Formula & Space group & Theory & Remark & Result & experiment \\
\hline
rhombohedral YLiSe₂ & R3̄m, rhombohedral & G0W0@r2SCAN (with r2SCAN's spin-orbit coupling added) & - & computed least direct gap by G0W0 with spin-orbit coupling 4.16 eV; computed excess of the least direct gap over the band gap by G0W0 with spin-orbit coupling 1.27 eV & - \\
monoclinic K₂Dy₃O₁₀B₃ & Cm, monoclinic & DFT-r2SCAN & 4f moments left out & net moment 0.00 μB per atom & - \\
tetragonal HgBa₂ & I4/mmm, tetragonal & DFT-r2SCAN & - & density 5.75 g/cm³; cohesive energy 1.95 eV/atom; states at Fermi level 1.02 per eV per atom & - \\
half-Heusler BiPdCe & - & r2SCAN+rVV10 & the magnetic order is undecided & net moment 0.00 μB per atom & - \\
orthorhombic SnBrF & Aem2, orthorhombic & r2SCAN+rVV10 & - & lowest optical vibration at Γ 50 cm⁻¹; highest vibration at Γ, with the longitudinal shift 397 cm⁻¹; least principal static permittivity 13.16 & - \\
cubic Zn₄B₆O₁₃ & I4̄3m, cubic & DFT-HSE06 & - & computed least direct gap 5.70 eV & band gap = 5.82 eV (powder, absorption spectroscopy) \\
tetragonal Cd₂Pt₃NaH & P4/mmm, tetragonal & DFT-r2SCAN & - & energy of formation -0.27 eV per atom & - \\
In4TeSe3 & P3m1 & DFT-HSE06 & - & computed least direct gap 0.98 eV & - \\
Hg2Nb2O6Se & Fd-3m & DFT-HSE06 & - & computed least direct gap 3.57 eV; computed band gap with spin-orbit coupling 3.14 eV & - \\
rhombohedral ScCa₂AsO₆ & R3̄, rhombohedral & DFT-r2SCAN & - & net moment 0.00 μB per atom & - \\
rhombohedral caesium lead fluoride & - & DFT-r2SCAN & - & volume 22.1 Å³ per atom & volume = 21.84 Å³/atom (diffraction) \\
orthorhombic Al₃CuP₂S₂ & Pmn2₁, orthorhombic & DFT-r2SCAN & - & net moment 0.00 μB per atom & - \\